DFT results

Task: estimate the hybrid DFT (HSE06) result for N2 Zn3 [R-3c, no. 167].
Answer: calculated E_g 0.98 eV
Experiment gives N2 Zn3 (anti-bixbyite, Ia-3) an optical gap of 1.49 eV (direct; sputtered polycrystalline film with about 5 at.% oxygen, Tauc plot).

Task: estimate the DFT-PBEsol result for Ti2Sn [P63/mmc] (+3% uniaxial strain along [11-20]).
Answer: atomic volume 18.0 Å^3/atom
Measurements on unstrained Ti2Sn (P63/mmc) find a volume of 17.81 Å³/atom (diffraction).